DFT results

rhombohedral Li2MgSe2 (R3m, No. 160) was studied in r2SCAN+rVV10, where its cell volume per atom equals 21.5 Å³/atom.
Fe2VGe (Fm-3m) was studied in r²SCAN, where its cell volume per atom equals 11.9 Å³/atom.
Ge (P41212) was studied in r²SCAN, where its cell volume per atom equals 23.3 Å³/atom. When Ge (Fd-3m) is measured, the volume is 22.64 Å³/atom (298 K, diffraction).
rhombohedral As7Cd4CeLiSr4 (R3m, No. 160) was studied in r²SCAN, where its cell volume per atom equals 26.2 Å³/atom.
orthorhombic dicopper selenide (Pca2_1, No. 29) was studied in r2SCAN+rVV10, where its cell volume per atom equals 16.3 Å³/atom. In experiments on Cu2Se (F-43m), the volume is 16.60 Å³/atom (diffraction).
Within r2SCAN+rVV10, hexagonal Ca4Na3O15P3Te (P6_3, No. 173) is found to have a cell volume per atom of 13.0 Å³/atom.
Sr4ONH2 (R-3m) was studied in r2SCAN+rVV10, where its cell volume per atom equals 19.0 Å³/atom.
hexagonal Be2Pd (P-62m, No. 189) was studied in r²SCAN, where its cell volume per atom equals 10.8 Å³/atom.